Computed values

PBE0 gives Y2ScInN4 (#139) a computed energy gap of 2.03 eV.

LDA (VWN) predicts that Zr2NbC3 (#71) (remark: doubtful: it includes the strain energy of another functional's geometry) has an energy relative to the composition-weighted average of ZrC and NbC in their Fm-3m forms of -15.16 meV per atom.

DFT (PBEsol) gives a neutral N vacancy in wurtzite AlN (P63mc) (36-atom cell) (remark: doubtful) a net spin magnetisation per cell of 0.999 μB.

DFT (PBEsol) gives Ta3V (#10) (-0.8% biaxial epitaxial strain on (001), i.e. {211} referred to the cubic parent cell) an a-axis length of 2.780 Å, a b of 4.484 Å and a unit-cell edge length c of 5.377 Å.

WC predicts that half-Heusler TaFeSb (F-43m) (remark: doubtful: it includes the strain energy of another functional's geometry) has a formation enthalpy of -0.36 eV/atom.

DFT (PBEsol) gives a (001) slab of hafnium oxysulfide (#198) (slab thickness = 8.4 Å) a specific surface energy of 1.59 J/m².

WC gives L12-ordered AgAu3 a bulk modulus of 174 GPa.

DFT-LDA gives Mo4S5TeSe2 (Pm) a formation enthalpy of -0.86 eV/atom.

PBE+D3(BJ) predicts that iodine replacing selenium in Sn3S4Se2 (#164) (dopant: I, 25%) has an a-axis length of 3.752 Å, a unit-cell edge length c of 17.79 Å, an average distance from the dopant site to its 3 nearest neighbors of 3.091 Å and an atomic volume change ΔΩ/Ω0 of 2.474 %.

DFT (r2SCAN) gives Ge2InSbTe5 (#156) a density of states N(E) averaged over approximately EF ± 0.4 eV of 0.271 states/eV per atom.

DFT (PBEsol) gives a neutral aluminum vacancy in Zr10Al6O (#162) (34-atom host supercell, chemical potentials taken from the elemental phases) (remark: doubtful: it includes the strain energy of another functional's geometry) a formation energy of 2.37 eV.

DFT (PBE) predicts that a (001) slab of rutile-type zirconium dioxide (slab thickness = 6.5 Å) has an electron affinity χ of 2.34 eV. As measured, ZrO2 (phase not stated) has an electron affinity of 2.07 eV.

DFT (PBEsol) predicts that wurtzite InAs (P63mc) has a volume per atom of 28.3 Å^3/atom. When InAs (F-43m) is measured, the volume is 27.79 Å³/atom (diffraction).

DFT (PBE) predicts that a (001) slab of copper diphosphide (#14) (slab thickness = 7.0 Å) has a specific surface energy of 1.14 J/m².

PBEsol+D3 predicts that an ultrathin sheet of Sb2Se2Te (#166) (1L nanosheet) has an ionization potential of 5.40 eV.

optB88-vdW gives La2InScO6 (#146) (remark: doubtful: the cell and its end members may not have kept one structure) an energy relative to the composition-weighted average of In3ScO6 and La3ScO6 in their R3 forms of -77.79 meV per atom.

DFT (PBE) predicts that a (100) slab of LaPd2Si2 (#139) (slab thickness = 4.3 Å) has a work function of 3.94 eV.

DFT-LDA gives the (11-20) surface of MgCd2SeTe2 (P3m1) (9.1 Å film) (remark: doubtful: it includes the strain energy of another functional's geometry) a specific surface energy of 0.37 J/m².

revPBE predicts that Al3InS6 (#146) (remark: doubtful: it includes the strain energy of another functional's geometry) has a formation enthalpy of -0.80 eV/atom.

DFT-LDA gives an ultrathin sheet of CdTeMoO6 (#113) (2-layer) a computed direct gap Eg,dir of 3.078 eV. Measurements on bulk CdTeMoO6 (tetragonal, P-421m) find a band gap of 3.59 eV.

RPBE gives a (110) slab of B1 scandium nitride (slab thickness = 14.2 Å) a computed energy gap of 0.00 eV. Measurements on bulk ScN (Fm-3m) find a band gap of 0.9 eV.

DFT (PBEsol) predicts that GST (#8) has a shortest interatomic distance of 2.755 Å.

DFT (PBEsol) gives a (111) slab of L12 Fe3Ge (slab thickness = 10.5 Å) a work function of 4.71 eV.

DFT (PBE) gives Ga5As4Sb (#160) a lowest Γ-point phonon frequency excluding acoustic modes (imaginary reported as negative) of 36.15 1/cm.